According to hybrid DFT (HSE06), ScTi4In5 (space group P4/mmm) has a calculated bandgap of 0.0 eV.
At the DFT (PBEsol) level, La₃CBi (space group Pm3̄m, #221) shows a calculated bandgap of 0.0 eV.
According to DFT (r2SCAN), Nb2WRh3Al6 (space group Cmmm) has a calculated bandgap of 0.0 eV.
According to HSEsol, NbPtAg₄ (space group P2/m, #10) has a calculated bandgap of 0.0 eV.
According to hybrid DFT (HSE06), Zn₂NBr(100) surface (space group Pna2₁, #33) (12.4 Å film) has a calculated bandgap of 2.8 eV. In experiments on bulk Zn2NBr (Pna21), the band gap is 3.28 eV.
According to hybrid DFT (HSE06), the (110) surface of Y5IrZn4 (space group P4/mmm) (4.9 Å film) has a calculated bandgap of 0.0 eV.
According to hybrid DFT (HSE06), the (110) surface of IrRh3 (space group Pmmm) (4.4 Å film) has a calculated bandgap of 0.0 eV.
At the DFT (r2SCAN) level, Cu₂ZnO₃(100) surface (space group Pmmn, #59) (7.8 Å film) shows a calculated bandgap of 0.2 eV.
According to r2SCAN+D3(BJ)+SOC, VMo(101) surface (space group P4/nmm, #129) (10.9 Å film) has a calculated bandgap of 0.0 eV.
At the DFT (r2SCAN) level, Ag₄Cu₃Al(112̄0) surface (space group R3m, #160) (4.2 Å film) shows a calculated bandgap of 0.0 eV.
According to HISS, ZrPtPd2 (space group P4/mmm) has a calculated bandgap of 0.0 eV.
According to DFT (r2SCAN), BaCa₃Pd(101̄0) surface (space group P6₃/mmc, #194) (14.1 Å film) has a calculated bandgap of 0.0 eV.
At the hybrid DFT (HSE06) level, the (001) surface of V4CuTe8 (space group F-43m) (16.1 Å film) shows a calculated bandgap of 0.0 eV.
At the HISS level, ordered Ga₀.₂Al₀.₈As₀.₆Sb₀.₄(100) surface (space group I4̄m2, #119) (4.2 Å film) shows a calculated bandgap of 2.3 eV.
At the HSE12s level, the (111) surface of Pd6Ag2B (space group Fm-3m) (13.9 Å film) shows a calculated bandgap of 0.0 eV.
According to hybrid DFT (HSE06), BeHg₃Te₄ (space group I4̄2m, #121) has a calculated bandgap of 0.9 eV.
According to hybrid DFT (HSE06), KBa₂BiO₅ (space group Immm, #71) has a calculated bandgap of 3.1 eV.
At the evGW0@r2SCAN level, Ta2S5 (space group C2/c) shows a calculated bandgap of 1.1 eV.
At the r2SCAN+SOC level, TaW₅Mo(010) surface (space group Fmm2, #42) (11.2 Å film) shows a calculated bandgap of 0.0 eV.
At the AM05 level, Fe2Co2Ni3Au5 (space group Cm) shows a calculated bandgap of 0.0 eV.
At the DFT (r2SCAN) level, a film, in (110) orientation, of magnesium dicarbide (MgC₂) (about 14 Å thick, with Si for the outermost C) shows a calculated bandgap of 1.8 eV.
According to DFT (LDA), a two-dimensional crystal of PtSSe (space group R3̄m, #166) (4 layers) has a calculated bandgap of 0.4 eV.
At the HSE06+D3 level, a two-dimensional crystal of TaS₂H (space group R3m, #160) (1 layer) shows a calculated bandgap of 3.4 eV.
According to r2SCAN+SOC, NbTi₂SiC₄ (space group P3m1, #156) has a calculated bandgap of 0.0 eV.